DFT results

Compound  Symmetry  Method  Result  observed
LiInS2  R-3m  DFT (r2SCAN)  ρ_calc 4.10 g/cc; energy relative to competing phases 39 meV/atom; cohesive energy 3.57 eV atom⁻¹  LiInS2 (Pna21): density = 3.52 g/cm³ (single crystal, as-grown, yellowish)
NaYSe2  R-3m  DFT (r2SCAN)  ρ_calc 4.38 g/cc; energy relative to competing phases -147 meV/atom; cohesive energy 4.56 eV atom⁻¹  -
RbVMoCl6  P3m1  DFT (PBE)  ρ_calc 2.70 g/cc; energy relative to competing phases 63 meV/atom; cohesive energy 3.66 eV atom⁻¹  -
Ba2Cu2US5  C2/m  DFT (r2SCAN)  calculated bandgap energy 0.5 eV  -
BaAu2H8  I4/mmm  DFT (r2SCAN)  ΔEf -0.1 eV atom⁻¹  -
K2Al2As2O7  Imm2  r2SCAN+rVV10  calculated bandgap energy 3.8 eV  -
BiGaO3  R3c  r2SCANh  net magnetization 0.0 μB per atom  -
ScCuC  F-43m  DFT (r2SCAN)  average volume per atom 12 Å³/atom  -
Rb3Li2CrTe4  P21/m  DFT (r2SCAN)  calculated bandgap energy 0.5 eV  -
CdNpF6  Fm-3m  DFT (r2SCAN)  largest atomic magnetic moment 2.57 Bohr magnetons; saturation magnetization 0.00 T  -
Li2CoW2O8  P-1  DFT (r2SCAN)  oxidative decomposition voltage relative to lithium metal 3.15 V; reduction limit V_red (vs. Li) 2.48 V; Qox (first step, Li extraction) 31 mAh/g; theoretical Li capacity of the first reduction plateau 94 mAh/g  -
K2Ag(CN)2  P-1  DFT (r2SCAN)  ρ_calc 1.98 g/cc; cohesive energy 4.29 eV atom⁻¹  -
LiPdVO4  Imma  DFT (r2SCAN)  net magnetization 0.0 μB per atom  -
GaSbSe3  Pnma  r2SCAN+rVV10  calculated minimum direct band gap 1.41 eV  -
Fe6Rh2N  I4/mmm  DFT (r2SCAN)  ΔEf -0.1 eV atom⁻¹  -
rhombohedral PbNb2O6  R3m  hybrid DFT (HSE06)  calculated bandgap energy 4.1 eV  -
NaCaP  F-43m  DFT (r2SCAN)  ρ_calc 2.03 g/cc; energy relative to competing phases -47 meV/atom; cohesive energy 3.19 eV atom⁻¹  -
Bi2SeS2  Pnma  r2SCAN+rVV10  ρ_calc 7.14 g/cc; energy relative to competing phases 4 meV/atom; cohesive energy 3.23 eV atom⁻¹  -
VI3  P63/mcm  r2SCAN+U+rVV10  average volume per atom 36 Å³/atom  -
Cs2ZrCl6  Fm-3m  DFT (PBE)  average volume per atom 35 Å³/atom  volume = 31.50 Å³/atom (diffraction)
SrBe2(PO4)2  R3  hybrid DFT (HSE06)  calculated bandgap energy 6.5 eV  -
CuGaI4  I-4  r2SCAN+D4  net magnetization 0.0 μB per atom  -
KGe2I5  I4/mcm  hybrid DFT (HSE06)  calculated minimum direct band gap 1.92 eV  -
TlMnCrSe3  Cmcm  DFT (r2SCAN)  largest atomic magnetic moment 3.99 Bohr magnetons; saturation magnetization 0.00 T; Fermi-level spin polarization magnitude 0.0 %; min(E_non-FM) − EFM -85 meV per magnetic atom  -
CoNiGa2  P4/mmm  DFT (r2SCAN)  calculated bandgap energy 0.0 eV  -
LaYAu2Ge2  P-6m2  DFT (r2SCAN)  bulk modulus 87 GPa  -
Cr2Re2Mn  I4/mmm  DFT (PBE)  bulk modulus 241 GPa  -
CaRu2As2  I4/mmm  r2SCAN+rVV10  shear modulus 62 GPa; E-modulus 157 GPa  -
TlAuCl2  I4/mcm  DFT (r2SCAN)  average volume per atom 28 Å³/atom  -
EuTiO3(OH)  C2/m  DFT (r2SCAN)  average volume per atom 12 Å³/atom  -
LaMoO4Cl  Pc  DFT (r2SCAN)  average volume per atom 16 Å³/atom  -
KInSn2  I-42d  DFT (r2SCAN)  calculated bandgap energy 0.4 eV  -